DFT results

Compound	Space group	Case	Method	Remark	Computed direct band gap [eV]	expt.
W₃S₅Se	No. 8	2D sheet, 1-layer slab	PBE+D3(BJ)	-	1.885	-
SnGe₂SeTe₂	No. 156	(112̄0) face, thickness t = 6.4 Å	HSE	doubtful: the cell's symmetry or starting geometry may have kept it from a lower structure	1.224	-
MgBrI	No. 156	2D sheet, 3-layer	r²SCAN	-	4.043	-
r-BN	No. 160	2D sheet, 2-layer	HSE	-	5.920	BN (hexagonal layered, P63/mmc): smallest direct gap 6.36 eV (film, 300 K, photocurrent excitation spectroscopy)
wurtzite AlP	-	(101̄0) face, thickness t = 13.4 Å	LAK	-	2.632	bulk AlP (F-43m): smallest direct gap 3.6 eV (298 K, at zone centre)
HfZrO₄	No. 59	-	PBE0@PBE	-	6.992	-
Cs₂SiF₆	No. 225	(110) face, thickness t = 9.4 Å	LDA	-	6.396	-
GaN	R-3m	(11-20) surface, 9.4 Å film	PBE+D3(BJ)	-	0.590	bulk GaN (hexagonal, P63mc): band gap 3.5 eV (0 K)